Calculated properties

According to PBE+D3(BJ), a nanosheet of SnSSe (Cm) (1L) has a calculated band gap of 0.94 eV. As measured, SnSSe (alloy, P-3m1) has a band gap of 1.59 eV (nanostructure, diffuse reflectance). At the DFT-PBEsol level, a neutral C vacancy in Ti3CN2 (Immm) (30-atom cell) shows an average outward relaxation of the first-neighbor shell around the defect of 0.101 Å and a largest host-atom relaxation distance of 0.114 Å. According to optB86b-vdW, a sheet of TaMo3Se8 has an electronic density of states near the Fermi level (within about 0.4 eV) of 0.358 states/eV per atom. At the PBE0@PBE level, the (11-20) surface of GaAl2P3 (P3m1) (5.8 Å film) shows a calculated Eg (direct) of 1.913 eV. According to DFT-PBE, the (0001) facet of t-tellurium (t_film = 9.9 Å) has a mean nearest-neighbour distance of 2.807 Å, a slab thickness between the outermost nuclei of 7.120 Å and a shortest interatomic distance of 2.724 Å. At the DFT-PBEsol level, the (001) facet of PtPdTe4 (P2_1/c) (t_film = 13.3 Å) shows a mean nearest-neighbour distance of 2.685 Å, a slab thickness between the outermost nuclei of 11.67 Å and a shortest interatomic distance of 2.648 Å. According to PW91, the (101) surface of CoNiSi4 (P4/mmm) (12.4 Å film) has an electronic density of states near the Fermi level (within about 0.2 eV) of 0.273 states/eV per atom. At the TPSS level, neutral V(Ga) in Mn2GaAlSn2 (P4mm) (24-atom supercell, referenced to the pure elements) (remark: doubtful: it includes the strain energy of another functional's geometry) shows an E_form of 1.68 eV. According to PBE+D3(BJ), a nanosheet of Sb4S3SeTe2 (Pm) (1L) (remark: doubtful) has an electron affinity (EA) of 4.46 eV. At the MACE-MPA-0 (machine-learned potential) level, Cu3Au-type Ni3Pt shows a VRH shear modulus G of 92.86 GPa, a Young's modulus E in the Hill approximation of 243.2 GPa and a ΔE_mix vs. Fm-3m Pt and Fm-3m Ni of -62.87 meV per atom. According to DFT-PBE, the (0001) facet of ilmenite-type zinc metastannate (R-3) (t_film = 4.8 Å) has a specific surface energy of 0.33 J m⁻². At the PBE+D3(BJ) level, the (0001) facet of beta-silicon nitride (P6_3/m) (t_film = 5.8 Å) (remark: doubtful: it includes the strain energy of another functional's geometry) shows a specific surface energy of 2.93 J m⁻². Measurements on Si3N4 (phase not stated) find a mean surface energy of 1.8 J/m² (clean powder surface). At the AM05 level, As(Ge) (site 2 of 2) in Si4CGe3 (Amm2) (1 of 12 replaced) (remark: doubtful: it includes the strain energy of another functional's geometry) shows a substitutional energy of -0.29 eV. According to DFT (r2SCAN), neutral Ga(As) in ordered GaAs0.5Sb0.5 (P3m1) (36-atom supercell) has an average outward relaxation of the first-neighbor shell around the defect of -0.065 Å and a largest host-atom relaxation distance of 0.077 Å. According to DFT-PBE, a neutral Ga vacancy in GaNbC2 (P63mc) (32-atom cell, from the pure elements) (remark: doubtful) has an E_form of 4.56 eV. According to MS2, the (010) facet of SnS (tin monosulfide) (Pnma) (t_film = 4.0 Å) has an electron affinity (EA) of 3.91 eV. As measured, SnS (Pnma) has an electron affinity of 3.65 eV (single crystal, 300 K, XPS and IPES).